Simulation summary

When Ca2Mn3O8 (C2/m) is measured, the ordered moment is 2.5 μB (for Mn, give or take 0.2, the larger of two Mn sites' moments, at 4 K, by neutron diffraction, on a powder). Calculations on Ca2Mn3O8 (C2/m) with HSE06 hybrid DFT (remark: not the ground state) yield a maximum local spin moment of 2.768 Bohr magnetons.
Calculations on CaEuFe4Si4 (Cmmm) with r2SCAN meta-GGA (remark: doubtful: it relaxed to a cell whose proportions differ from the given one's by over 8%) yield a density of states N(E) averaged over approximately E_F ± 0.4 eV of 0.949 states/eV per atom, a spin polarisation of the electronic states near the Fermi level of 47.65 %, a G_VRH of 56.21 GPa, a Young's modulus (Voigt–Reuss–Hill average) of 142.1 GPa, an ω_max(Γ) of the simulation cell of 362.4 cm⁻¹ and a maximum local spin moment of 6.652 Bohr magnetons.